DFT results

When monoclinic BeAg2SnTe2Se2 in C2, monoclinic is calculated with CAM-B3LYP, the V/N is 27.9 Å3/atom.
When orthorhombic Sr2Fe3O5 in Cmmm, orthorhombic is calculated with BEEF-vdW, the V/N is 14.0 Å3/atom.
When tetragonal Rh2AgCu3 in P4/mmm, tetragonal is calculated with AM05, the V/N is 13.0 Å3/atom.
We ran SCAN+rVV10 on orthorhombic ordered RbLiMg0.5Zn0.5Se2 in C222, orthorhombic and found that its V/N is 24.7 Å3/atom.
When RbLiSnCl6 in P312 (-1.6% biaxial strain in the (0001) plane) is calculated with GGA-PBEsol, the V/N is 29.1 Å3/atom.
We ran ωB97X on trigonal ordered Mg0.5Zn0.5S0.75Se0.25 in P3m1, trigonal and found that its V/N is 22.1 Å3/atom.
We ran r²SCAN on orthorhombic GaAl3N3P in Amm2, orthorhombic (-1% uniaxial strain along [010]) and found that its V/N is 12.7 Å3/atom.
When orthorhombic ordered Zr1.5Ti0.5PbO2 in Amm2, orthorhombic is calculated with r²SCAN, the V/N is 16.2 Å3/atom.
When tetragonal MgBeGe2P4 in I-4, tetragonal (-2.4% biaxial strain in the (001) plane) is calculated with CHGNet 0.3.0+D3(BJ) (machine-learned potential), the V/N is 19.1 Å3/atom.
We ran r²SCAN on tetragonal CrW3Cu4Al4 in I4mm, tetragonal and found that its V/N is 13.7 Å3/atom.
When monoclinic InAl2GaBAs5 in Cm, monoclinic is calculated with PET-MAD-S 1.6 (machine-learned potential), the V/N is 21.7 Å3/atom.
We ran AM05 on CePdP in P63/mmc and found that its V/N is 19.2 Å3/atom.
We ran GGA-PBEsol on rhombohedral LiCO3 in R-3c, rhombohedral and found that its V/N is 9.7 Å3/atom.
We ran r2SCAN+rVV10+SOC on 1T-TiTe2 and found that its V/N is 27.3 Å3/atom. As measured, it has a volume of 26.76 Å³/atom (diffraction).
We ran SevenNet-l3i5 (machine-learned potential) on orthorhombic ordered Zn0.75Cd0.25S in Amm2, orthorhombic and found that its V/N is 22.7 Å3/atom.
When NiAs-type VP in P63/mmc, hexagonal (started as NiAs type) is calculated with r²SCAN, the V/N is 13.3 Å3/atom. Experiment gives it a volume of 13.62 Å³/atom (diffraction).
We ran MACE-MPA-0 (machine-learned potential) on cubic ScAgPdIn in F-43m, cubic and found that its V/N is 18.9 Å3/atom.
When cubic VFeCoSn in F-43m, cubic is calculated with r2SCAN-L, the V/N is 13.4 Å3/atom.
When orthorhombic In3As2Sb in Imm2, orthorhombic is calculated with PET-MAD-S 1.6 (machine-learned potential), the V/N is 30.5 Å3/atom.
We ran GGA-PBEsol on orthorhombic Zr2AuAg in Pmmm, orthorhombic and found that its V/N is 18.9 Å3/atom.
We ran HISS on monoclinic ordered RbIBr0.5Cl0.5 in Cm, monoclinic and found that its V/N is 44.6 Å3/atom.
When CaMgRh2N2 in P4/mmm is calculated with SG4, the V/N is 14.1 Å3/atom.
We ran r²SCAN on B3 ZnO and found that its V/N is 11.8 Å3/atom. Experiment gives ZnO (P63mc) a volume of 11.90 Å³/atom (298 K, diffraction).
When monoclinic Cu2Al2S3O in Pm, monoclinic is calculated with r²SCAN, the V/N is 15.1 Å3/atom.
We ran GGA-PBEsol on cubic Mg2Si in Fm-3m, cubic (+2.4% uniaxial strain along [001]) and found that its V/N is 21.4 Å3/atom. Measurements on unstrained Mg2Si (Fm-3m) find a volume of 21.34 Å³/atom (diffraction).
When trigonal AcHgO6I in P312, trigonal (+2% biaxial strain in the (10-10) plane) is calculated with PET-MAD-S 1.6+D3(BJ) (machine-learned potential), the V/N is 15.6 Å3/atom.
When HfIrCuAl in F-43m is calculated with HISS, the V/N is 15.2 Å3/atom.
We ran PET-OMat-S (machine-learned potential) on trigonal KLiPdCl6 in P312, trigonal (-1.6% biaxial strain in the (11-20) plane) and found that its V/N is 27.3 Å3/atom.
We ran PET-OMat-S (machine-learned potential) on cubic MgNi3S4 in P-43m, cubic and found that its V/N is 17.2 Å3/atom.
We ran rev-vdW-DF2 on Hf2Ge in I4/mcm (+3% uniaxial strain along [100]) and found that its V/N is 19.4 Å3/atom.
When tetragonal Sr2CaGeO in P4/mmm, tetragonal is calculated with r2SCAN+rVV10, the V/N is 23.8 Å3/atom.
We ran GGA-PBEsol on monoclinic Sc2MoAl2Ga in C2/m, monoclinic and found that its V/N is 17.5 Å3/atom.